Computed values

According to HSE, the (10-10) surface plane of Sc3Rh4Zn (R-3m, no. 166) (d_slab = 3.8 Å) has a density of states within about 0.2 eV of the Fermi energy of 0.359 states/eV per atom.

At the SCAN+rVV10 level, a W_Bi center in BaBi2O6 (Fddd, no. 70) (on 1 of 8 sublattice sites) (remark: doubtful: it includes the strain energy of another functional's geometry) shows a substitutional energy of -5.67 eV.

At the SCAN level, a Se_N center (site 1 of 4) in Sr2TaN3 (C2/c, no. 15) (on 1 of 12 sublattice sites) shows a net spin magnetisation per cell of 1 μ_B and a maximum local spin moment of 0.243 μ_B.

According to revTPSS, HfZr2CrN4 (I-4m2) has a density of states within about 0.4 eV of the Fermi energy of 0.366 states/eV per atom, a spin polarisation near the Fermi level of 29.40 % and a maximum local spin moment of 2.916 μ_B.

At the WC level, the (11-20) surface plane of Mn2AuN (R-3m, no. 166) (d_slab = 8.6 Å) shows an electron work function of 4.18 eV.

According to LDA, YGa5Al (P4/mmm, no. 123) has a density of states within about 0.4 eV of the Fermi energy of 0.386 states/eV per atom.

At the GGA-PBEsol level, the (11-20) surface plane of LaMnSbO6 (P312, no. 149) (d_slab = 5.1 Å) shows a conduction band minimum below the vacuum level of 4.97 eV.

As measured, undoped Si3N4 (P31c) has an optical gap of 5.6 eV (powder, diffuse reflectance edge). According to LDA, a Mg_Si center (site 1 of 2) in α-trisilicon tetranitride (on 1 of 12 sublattice sites) (remark: doubtful: the moment doesn't fit the electron count, so bands are partly filled on this k-mesh) has a computed largest Eg near the Fermi energy of 4.216 eV and a computed occupied-unoccupied gap of 0.000 eV.

At the PET-OMat-S (machine-learned potential) level, a neutral Ag_In center (site 1 of 2) in Ag12In3Sn (Fmmm, no. 69) (supercell size: 32 atoms, reference: pure elements) shows a formation enthalpy of 0.04 eV.

At the GGA-PBEsol level, Hg3Zn4Te7 (Cm, no. 8) shows a GH of 18.93 GPa, a polycrystalline Young's modulus (Hill) of 49.96 GPa and a Voigt-Reuss-Hill Poisson ratio ν_VRH of 0.320.

At the r²SCAN level, Sr3Hf3HO8 (P1, no. 1) (small pair separation) shows a minimum distance between the two hydrogen atoms of 3.546 Å.

According to GGA-PBEsol, the (100) surface plane of MgLaSn (P4/nmm, no. 129) (d_slab = 18.4 Å) has an electron work function of 3.45 eV.

At the GGA-PBEsol level, an As_Ti center in dititanium carbide (Fd-3m, no. 227) (on 1 of 32 sublattice sites) shows a density of states within about 0.4 eV of the Fermi energy of 0.583 states/eV per atom.

According to r²SCAN, a neutral V_Y center (site 2 of 3) in SrY3Zn4 (P4/mmm, no. 123) (32-site supercell) has a density of states within about 0.4 eV of the Fermi energy of 0.703 states/eV per atom.

According to r²SCAN+D3(BJ), a Se_Br center (site 2 of 2) in Cs5HBr4 (Fmmm, no. 69) (on 1 of 12 sublattice sites) (remark: doubtful: the run may have ended in a false, metastable or unconverged electronic or spin state) has a net spin magnetisation per cell of 1 μ_B and a maximum local spin moment of 0.654 μ_B.

At the r²SCAN level, the (110) surface plane of W3Cr (Fm-3m, no. 225) (d_slab = 4.4 Å) shows a surface energy σ of 3.26 J/m^2.